crystal & space group & system & method & remark & calculated smallest direct gap [eV] & experimental value \\
\hline
KMgScN$_{2}$ & P-4m2 & - & GW (G₀W₀@PBE) & - & 3.355 & - \\
3R-WS$_{2}$ & - & external pressure of 0.5 GPa & HSE06@PBE & - & 2.474 & WS2 (3R, R3m) at ambient pressure: smallest direct gap = 2.06 eV (77 K, A exciton transition energy, exciton binding not added) \\
In$_{2}$GeSiO$_{7}$ & Cm & -0.8% (100) biaxial strain & HSE06@PBE & - & 4.316 & - \\
ferroelectric LiNbO$_{3}$ & - & +3% (0001) biaxial strain & PBE & - & 3.471 & unstrained LiNbO3 (R3c): smallest direct gap = 4.12 eV (optical absorption) \\
Sc$_{3}$AlO$_{6}$ & R3 & - & GW (G₀W₀@PBEsol) & - & 6.816 & - \\
Mg$_{3}$CdHgSSe$_{4}$ & Pm & -1.2% (001) biaxial strain & HSE06@PBE & - & 1.551 & - \\
GeSiO$_{4}$ & F-43m & with the lattice vectors of SnSiO$_{4}$ & B3LYP & - & 3.897 & - \\
ZrSnO$_{4}$ & C2 & +1% (001) biaxial strain & r2SCAN & - & 3.261 & - \\
ScCu$_{2}$InO$_{4}$ & P2/m & -0.5% (001) biaxial strain & revPBE & - & 1.197 & - \\
Mg$_{2}$CdZn$_{3}$O$_{6}$ & P3m1 & +2% (11-20) biaxial strain & PBEsol+D3 & - & 1.222 & - \\
BaO & P4/nmm & - & HSE06 & - & 4.923 & BaO (NaCl type, Fm-3m): smallest direct gap = 3.98 eV (single crystal, 2 K, direct gap at X point) \\
Ge$_{2}$STe & Pm & -1.6% (100) biaxial strain & SCAN & doubtful: the gap is so narrow that the bands may be crossed or inverted & 0.136 & - \\
PbB$_{2}$SnO$_{6}$ & R-3 & - & PBEsol & - & 3.804 & - \\
TeSe$_{5}$ & P1 & under uniaxial strain of -3% in the [001] direction, other dimensions fixed & PBEsol & - & 0.447 & - \\
MgZnO$_{2}$ & R-3m & +2.4% uniaxial deformation along [0001] & GW (G₀W₀@PBE) & - & 4.357 & MgZnO2 (alloy, P63mc): band gap = 4.5 eV (film) \\
3C-SiC & F-43m & - & HSE06 & - & 5.751 & smallest direct gap = 6.0 eV (3C, 298 K) \\
Sb2O3 & Fd-3m & +1% biaxial strain in the (001) plane, other dimensions held & LDA & - & 3.426 & unstrained Sb2O3 (orthorhombic, Pccn): optical gap = 3.3 eV \\
B3 AlAs & - & - & LDA & - & 1.974 & smallest direct gap = 3.14 eV (zincblende, 300 K, transmission) \\
beta-Si$_{3}$N$_{4}$ & - & external pressure of 8 GPa & HSE06@PBE & - & 6.087 & Si3N4 (Fd-3m) at ambient pressure: band gap = 4.85 eV (powder, soft X-ray emission and absorption) \\
rocksalt MgO & - & - & PBE & - & 5.087 & band gap = 7.8 eV (rock-salt, approximate) \\
In$_{2}$AlAs$_{3}$ & I-4m2 & (110) in-plane biaxial strain of -3.6%, no out-of-plane cell relaxation & HSE06@PBE & - & 1.108 & - \\
Si$_{2}$CN$_{4}$ & Aea2 & +1.2% (001) biaxial strain & PBE & - & 4.384 & - \\
monoclinic Ga$_{2}$Se$_{3}$ & - & (001) in-plane biaxial strain of -2.25%, no out-of-plane cell relaxation & HSE06@PBE & - & 2.034 & unstrained Ga2Se3 (β, Cc): band gap = 1.98 eV (300 K, electrical) \\
α-GeTe & R3m & - & HSE06 & - & 0.696 & - \\